DFT results

manganese(II) sulfide [R-3m], +1.6% isotropic strain within the (0001) plane | GGA-PBE | calculated band gap 0.61 eV
GaAl5P6 [Pm], on the lattice of GaAl5As6 | HSE06@PBE | calculated band gap 2.46 eV
copper(II) selenide [Cmcm], +1.6% isotropic strain within the (001) plane | vdW-DF-C09 | calculated band gap 0.00 eV
Cd2ZnSeTe2 [P3m1], +1.5% isotropic strain within the (0001) plane | r2SCAN meta-GGA | calculated band gap 0.89 eV
cadmium sulphide [F-43m], same cell size and shape as CdSe | GW (G0W0@PBE) | calculated band gap 1.35 eV [experimental value: unstrained CdS (hexagonal (greenockite)): band gap = 2.42 eV (direct)]
MgTlH3 [Pm-3m] | HSE06@PBE | calculated band gap 1.41 eV
ZrTiO4 [P-4m2], at 5 GPa | r2SCAN0 | calculated band gap 5.01 eV [experimental value: ZrTiO4 (alloy, Pbcn) at ambient pressure: band gap = 3.65 eV (diffuse reflectance at room temperature)]
HfTi3Si4 [Pmmm], +4.5% isotropic strain within the (001) plane | DFT-LDA | calculated band gap 0.00 eV
CaMg2Bi2 [P-3m1], -0.5% uniaxial strain along [1-100] | GW (G0W0@PBEsol) | calculated band gap 1.06 eV
Ni2In3 [P-3m1], pressurized to 9 GPa | r2SCAN meta-GGA | calculated band gap 0.00 eV
HfTaV4 [R-3m], -3% isotropic strain within the (11-20) plane | GGA-PBE | calculated band gap 0.00 eV
BaVO2S [Pmm2], spins alternating (010) planes | GGA-PBEsol | calculated band gap 0.00 eV
AgPdAl2 [Fm-3m], on the lattice of LiPdAl2 | revPBE | calculated band gap 0.00 eV
In2Al2P3As [Amm2] | r2SCAN meta-GGA | calculated band gap 1.58 eV
Ta3VO8 [P2/m], +1% isotropic strain within the (001) plane | r2SCAN meta-GGA | calculated band gap 0.00 eV
fluorite calcium fluoride, -1% uniaxial strain parallel to [001] | GGA-PBE | calculated band gap 7.09 eV [experimental value: unstrained CaF2 (fluorite, Fm-3m): band gap = 12.2 eV (low temperature)]
SnGeO4 [Pnc2], +3% biaxial strain in the (001) plane | r2SCAN meta-GGA | calculated band gap 1.45 eV
ScSbSeTe2, 2D sheet | HSE06 hybrid DFT | calculated band gap 1.32 eV
rock-salt ScN [Fm-3m], -2.4% uniaxial strain along [110] | TPSS | calculated band gap 0.00 eV [experimental value: unstrained ScN (Fm-3m): band gap = 0.9 eV]
CsSnBrI2 perovskite [P4/mmm], -1.5% isotropic strain within the (001) plane | LAK | calculated band gap 0.45 eV [experimental value: unstrained CsSnBrI2 (phase not stated): optical gap = 1.37 eV (Tauc plot)]
SnGeSi2O8 [Imm2] | HSE06 hybrid DFT | calculated band gap 4.55 eV
SnBiSbSe4, 2D sheet | r2SCAN meta-GGA | calculated band gap 0.75 eV
InAlO3 [R32], +2.25% uniaxial strain parallel to [0001] | GW (G0W0@PBE) | calculated band gap 4.22 eV
Cs6PAs [P-6m2] | MS2 (remark: doubtful: so small a gap may close between the k-points) | calculated band gap 0.09 eV